DFT results

At the DFT (LDA) level, HfSnGe2O8 (space group P2/m, no. 10) shows an electron effective mass of 0.25 m_e. At the DFT-PBEsol level, K4IrO4 (space group I4/m, no. 87) (remark: doubtful: the gap is so narrow that the bands may be inverted) shows an electron effective mass of 4.18 m_e. According to DFT-PBEsol, InGa3AlP4As (space group Cm, no. 8) (remark: doubtful) has an electron effective mass of 0.31 m_e. At the DFT-PBE level, Ge2SnN4 (space group I-42d) shows an electron effective mass of 0.13 m_e. According to DFT-PBEsol, Cs2NaTaS4 (space group Fddd, no. 70) has an electron effective mass of 1.42 m_e. At the DFT-r2SCAN level, HfSSe (space group Cm, no. 8) (remark: doubtful) shows an electron effective mass of 0.52 m_e. According to DFT (LDA), Zr2TiSnN4Cl4 (space group Fmm2) has an electron effective mass of 0.64 m_e. At the DFT-PBE level, Sr4TeSe3 (space group Pm-3m, no. 221) shows an electron effective mass of 0.36 m_e. At the PBEsol+U level, spinel MgAl2Se4 shows an electron effective mass of 0.36 m_e. At the DFT-PBE level, SrCaBr3Cl (space group R3m, no. 160) shows an electron effective mass of 0.33 m_e. At the DFT-PBE level, LaSi2TaO8 (space group I-4m2, no. 119) (remark: doubtful) shows an electron effective mass of 2.38 m_e. At the DFT (LDA) level, a sheet of GeBi2Te4 (space group R-3m) (2 layers) shows an electron effective mass of 0.09 m_e. At the SCAN level, Zn3GaAlN4 (space group Cc, no. 9) shows an electron effective mass of 0.24 m_e. At the DFT-PBE level, InP3O9 (space group Cc, no. 9) shows an electron effective mass of 0.62 m_e. According to DFT-PBEsol, Ge4SnSiN8 (space group R3m, no. 160) has an electron effective mass of 0.42 m_e. At the DFT-PBEsol level, Pb3O4 (space group P4_2/mbc, no. 135) shows an electron effective mass of 0.36 m_e. At the GLLB-SC level, Mo3SeS5 (space group Cm) (remark: doubtful) shows an electron effective mass of 0.94 m_e. According to rev-vdW-DF2, MgCl2 (space group Pmma) has an electron effective mass of 0.38 m_e. According to DFT-r2SCAN, YLuGe2O7 (space group C2, no. 5) has an electron effective mass of 0.43 m_e. At the DFT (LDA) level, SrCaZnWO6 (space group Pc, no. 7) (remark: doubtful) shows an electron effective mass of 2.06 m_e. According to DFT-PBE, a sheet of Ga2SeS (space group R3m) (2 layers) (remark: doubtful) has an electron effective mass of 0.18 m_e. At the PBE+D3(BJ) level, As2SSeBr2 (space group P21/m) shows an electron effective mass of 0.33 m_e. At the PBE+D3(BJ) level, 3R-MoSe2 (space group R3m) shows an electron effective mass of 0.57 m_e. As measured, MoSe2 (1H monolayer, P63/mmc) has an electron mass of 0.8 m_e (monolayer, temperature dependence of Shubnikov-de Haas oscillation amplitude). At the BLYP level, BaSrZr2O6 (space group Amm2) shows an electron effective mass of 0.55 m_e. At the GLLB-SC level, ZnSiN2 (space group P3m1) shows an electron effective mass of 0.27 m_e. According to DFT-PBEsol, GeSi2O6 (space group C222, no. 21) has an electron effective mass of 0.54 m_e. According to DFT-PBEsol, GaAl4P4As (space group R3m, no. 160) has an electron effective mass of 0.33 m_e. At the DFT-r2SCAN level, In2AlAs2Sb (space group Imm2, no. 44) shows an electron effective mass of 0.04 m_e. At the mBJ level, NaLiN2O6 (space group R-3, no. 148) (remark: doubtful) shows an electron effective mass of 5.77 m_e. At the r2SCAN+D3(BJ) level, In5Ga3Al2Sb10 (space group Pm, no. 6) (remark: doubtful: the gap is so narrow that the bands may be inverted) shows an electron effective mass of 0.02 m_e. According to DFT-r2SCAN, Hf2ZrSnSi4O16 (space group P-4m2, no. 115) has an electron effective mass of 0.63 m_e. At the mBJ level, LuBiV2O8 (space group I-4) shows an electron effective mass of 3.08 m_e.